Formula	Space group	System	expt.	Theory	Remark	Result
Sn2KI5	#69	Pb(Sn), substitution level 1/8	-	DFT-r2SCAN	doubtful: the cells may differ in a second way, such as a distortion that only some of them made, so their differences needn't come from the stated change	calculated maximum bandgap in the neighbourhood of the Fermi energy 1.901 eV; calculated HOMO-LUMO gap 1.901 eV
MgTiTa2O8	C2	neutral Ta vacancy (8-fold site), 48-atom cell	-	TASK	-	calculated maximum bandgap in the neighbourhood of the Fermi energy 2.872 eV; calculated HOMO-LUMO gap 0.480 eV
PbCaSr2Te4	#10	V(Pb)^{×}, cell size N_atoms = 32	-	DFT-HSE06	-	calculated maximum bandgap in the neighbourhood of the Fermi energy 2.560 eV; calculated HOMO-LUMO gap 0.000 eV; cell spin magnetic moment 2 μ_B; largest on-site spin moment 0.186 μ_B
CuLi4Cl5	#160	Br(Cl) (site 5 of 5), doped with 20% bromine	-	DSH	doubtful: the k-mesh, or the interpolation on it, may be too coarse	calculated maximum bandgap in the neighbourhood of the Fermi energy 6.863 eV; calculated HOMO-LUMO gap 6.863 eV
BaGa2Se2Te2	Cccm	neutral Ba vacancy, 42-atom cell	-	DFT-r2SCAN	-	calculated maximum bandgap in the neighbourhood of the Fermi energy 1.456 eV; calculated HOMO-LUMO gap 0.000 eV
La2W3O12	C2/c	Cr substituting for W (4-fold site), 1 in 6	-	DFT-PBEsol	-	calculated maximum bandgap in the neighbourhood of the Fermi energy 2.700 eV; calculated HOMO-LUMO gap 2.700 eV
Ba2ZrSnO6	Fm-3m	As substituting for O, 1 in 24	undoped BaZr0.5Sn0.5O3 (alloy, Pm-3m): band gap 4.2 eV (UV-vis diffuse reflectance at room temperature)	DFT-HSE06	-	calculated maximum bandgap in the neighbourhood of the Fermi energy 2.476 eV; cell spin magnetic moment 1 μ_B; largest on-site spin moment 0.362 μ_B
MnRb2Cl5Br	#107	-	-	DFT-HSE06	-	calculated maximum bandgap in the neighbourhood of the Fermi energy 1.524 eV; calculated HOMO-LUMO gap 1.524 eV; largest on-site spin moment 3.363 μ_B
Y3Sc2AlN6	Cm	P substituting for N (next to 2 Al and 4 Y), 8.33% P	-	HSEsol	-	calculated maximum bandgap in the neighbourhood of the Fermi energy 1.091 eV; calculated HOMO-LUMO gap 1.091 eV
Ca3Ga2O6	I4/mmm	N substituting for O (2-fold site), 16.7% N	-	DFT-PBEsol	-	calculated maximum bandgap in the neighbourhood of the Fermi energy 1.277 eV; calculated HOMO-LUMO gap 0.000 eV
Sb2AsS2	C2/m	Ga substituting for As, 10% Ga	-	r2SCAN+rVV10	-	calculated maximum bandgap in the neighbourhood of the Fermi energy 0.502 eV; calculated HOMO-LUMO gap 0.502 eV
orthorhombic perovskite GaYO3	-	-	-	M06-2X	-	calculated maximum bandgap in the neighbourhood of the Fermi energy 9.858 eV; calculated HOMO-LUMO gap 9.858 eV